DFT results

skutterudite iridium triantimonide was studied in HSEsol, where its formation energy from the elements equals -0.5 eV/atom. As measured, it has a formation enthalpy of -182 kJ/mol (powder, high-temperature direct synthesis calorimetry).
Within vdW-DF2, monoclinic molybdenum(IV) oxide [P21/c] is found to have a m_spin(Mo) of 0.00 μB.
TbN (terbium mononitride) [Fm-3m] was studied in GGA-PBEsol, where its cell length a equals 4.890 Å. In the lab, it shows a = 4.934 Å (NaCl type).
Within r²SCAN, CaZnOS (calcium zinc oxysulfide) [P63mc] is found to have a V/N of 17 Å³ per atom.
Within PBE0, AgPd(IO3)3 [P-1] is found to have a calculated band gap of 4.3 eV.
Li3NiCoMnO6 [C2] was studied in BLYP (remark: the highest polar mode's), where its ω_TO(Γ) equals 558 1/cm.
wurtz-stannite AgCd2GaS4 was studied in r2SCANh, where its calculated band gap equals 2.2 eV. In experiments on AgCd2GaS4 (Pmn21), the band gap is 2.28 eV (single crystal, 297 K, optical absorption edge).
Within r2SCAN+D4, full-Heusler Ni2HfSn is found to have a cell length a of 6.213 Å. When it is measured, a = 6.24 Å (diffraction).
spinel FeCr2S4 [Fd-3m] was studied in vdW-DF-cx, where its cell length a equals 9.770 Å. Experimentally, it has a = 10 Å (spinel).
Heusler Co2MnSn was studied in LDA, where its formation energy from the elements equals 0.0 eV/atom. When it is measured, the formation enthalpy is -62.5 kJ/mol (give or take 0.029, at 298 K, by direct synthesis calorimetry).
TbFeO3 (terbium orthoferrite) [Pnma] was studied in GGA-PBEsol, where its total (electronic + ionic) dielectric constant equals 56. In experiments on it, the static permittivity is 22.6 (orthorhombic perovskite, single crystal, along b, 300 K, infrared reflectivity fit).
Within OFR2, P2Se5 (diphosphorus pentaselenide) [P21/c] is found to have a formation energy from the elements of 0.0 eV/atom.
Within HSE06 with spin-orbit coupling, Bi6Cu3S10I [Pnma] (using the r²SCAN-relaxed structure) is found to have a calculated band gap of 1.0 eV.
PrScO3 (praseodymium scandium oxide) [Pnma] was studied in HSEsol, where its total (electronic + ionic) dielectric constant equals 22. Experiment gives PrScO3 (Pnma) a static permittivity of 29 (film, along b, microwave microscopy).
Within AM05, Tl2Hg3Te4 [C2/c] is found to have a cell length a of 12.823 Å, a b lattice parameter of 7.402 Å, a c-axis length of 13.921 Å and an interaxial angle β of 118.36 deg.
Within rev-vdW-DF2, VOCl [Pmmn] is found to have a V/N of 16 Å³ per atom. As measured, it has a volume of 16.44 Å³/atom (diffraction).
reedmergnerite (NaSi3BO8) was studied in LAK, where its formation energy from the elements equals -2.8 eV/atom.
Within HSE, Ba2YInSe5 [Cmc21] is found to have a formation energy from the elements of -1.9 eV/atom.
Within revPBE+D3, Mg7Si4O14(OH)2 [C2] is found to have a formation energy from the elements of -2.6 eV/atom.
AlI3 (aluminum triiodide) [P21/c] was studied in rev-vdW-DF2, where its cell length a equals 9.582 Å, its b lattice parameter equals 6.020 Å, its c-axis length equals 11.873 Å and its interaxial angle β equals 107.88 deg.
Within B3LYP, Li2In2GeS6 [Cc] (using the r²SCAN-relaxed structure) is found to have a calculated E_g^dir of 3.45 eV. Measurements on it find a band gap of 3.45 eV.
Within revTPSS, BaHgS2 [Pmc21] is found to have a V/N of 28 Å³ per atom. Experimentally, BaHgS2 (Pmc21) has a volume of 27.86 Å³/atom (296 K, diffraction).
YAu2 [I4/mmm] was studied in SCAN, where its formation energy from the elements equals -1.1 eV/atom. Experiment gives it a formation enthalpy of -253.8 kJ/mol (high-temperature direct synthesis calorimetry).
HfAg [P4/nmm] was studied in r²SCAN, where its V/N equals 19 Å³ per atom.
Heusler Pd2MnSn was studied in B3LYP, where its formation energy from the elements equals -0.6 eV/atom.
Within HSE, orpiment (diarsenic trisulfide) [P21/c] is found to have a V/N of 29 Å³ per atom. Experiment gives it a volume of 23.14 Å³/atom (diffraction).
SrMgF4 (strontium magnesium tetrafluoride) [P21] was studied in optB88-vdW, where its formation energy from the elements equals -4.0 eV/atom.
Within vdW-DF3-opt2, pyrite iron disulphide is found to have a C33 of 420 GPa, a C44 of 117 GPa and a C66 of 117 GPa. When it is measured, the C44 is 106.8 GPa (pyrite, single crystal, 301 K).
alpha-chromic oxide was studied in GGA-PBEsol, where its calculated band gap equals 1.4 eV. Measurements on Cr2O3 (R-3c) find a band gap of 3.5 eV (eskolaite).
pyrite-type osmium ditelluride was studied in revPBE, where its V/N equals 23 Å³ per atom. As measured, it has a volume of 21.81 Å³/atom (diffraction).
Within rVV10, B2 RuGa [Pm-3m] is found to have a m_spin(Ru) of 0.00 μB.
Within HSEsol, CdP4 (cadmium tetraphosphide) [P21/c] is found to have a cell length a of 5.233 Å, a b lattice parameter of 5.116 Å, a c-axis length of 7.577 Å and an interaxial angle β of 99.11 deg. In experiments on it, a = 5.27, b = 5.19, c = 7.66 Å (X-ray diffraction, on the paper's own axes).